## M'-type thulium tantalate
DFT-r2SCAN results
mean atomic volume: 12 A^3/atom

## AlCaNi2O6 (Ama2)
r2SCAN+rVV10 results
mean atomic volume: 11 A^3/atom

## AlCrF5 (C2/c)
r2SCAN+rVV10 results
mean atomic volume: 12 A^3/atom

## B2Lu4O9 (P1)
DFT-PBE results
mean atomic volume: 12 A^3/atom

## gallium dibromide (Pnna)
r2SCAN+rVV10 results
mean atomic volume: 31 A^3/atom

## LiTe2Y (P-421m)
r2SCAN+rVV10 results
mean atomic volume: 30 A^3/atom

## beta-mercurous molybdate
r2SCAN+rVV10 results
mean atomic volume: 17 A^3/atom

## GePdTm (Imm2)
DFT-PBE results
mean atomic volume: 19 A^3/atom

## thallium(I) iodide (I-43m)
DFT-r2SCAN results
mean atomic volume: 82 A^3/atom
measured: TlI (Pm-3m): volume 36.99 Å³/atom (diffraction)

## LuMg3 (R3m)
DFT-r2SCAN results
mean atomic volume: 24 A^3/atom

## CaRuGeH (P4/nmm)
DFT-r2SCAN results
mean atomic volume: 17 A^3/atom

## rubidium fluorosilicate (Fm-3m)
r2SCAN+rVV10 results
mean atomic volume: 16 A^3/atom

## CdHf3 (Pm-3n)
DFT-r2SCAN results
mean atomic volume: 21 A^3/atom

## As2Hf3S4 (P-3m1)
r2SCAN+rVV10 results
mean atomic volume: 23 A^3/atom

## Nb4OsSi2Ta (I4/mcm)
DFT-PBE results
mean atomic volume: 17 A^3/atom

## CsRbCaBr2Cl2 (Cmcm)
DFT-r2SCAN results
mean atomic volume: 37 A^3/atom

## F6GaTa (R-3)
r2SCAN+U results
mean atomic volume: 18 A^3/atom

## KNbO8V2 (R-3), non-spin-polarized
DFT-r2SCAN results
mean atomic volume: 15 A^3/atom

## PbSc2Se4 (Cmcm)
r2SCAN+rVV10 results
mean atomic volume: 24 A^3/atom

## Cs2Pb5Pd (I4/mcm)
r2SCAN+rVV10 results
mean atomic volume: 40 A^3/atom

## La2S5Sn (Pbam)
r2SCAN+rVV10 results
mean atomic volume: 22 A^3/atom

## AlBBaO4 (P31c)
DFT-r2SCAN results
mean atomic volume: 13 A^3/atom

## MoP3S2 (P2/m)
r2SCAN+rVV10 results
mean atomic volume: 20 A^3/atom

## Zn2Fe9GaO16 (Pm)
r2SCAN+U results
mean atomic volume: 11 A^3/atom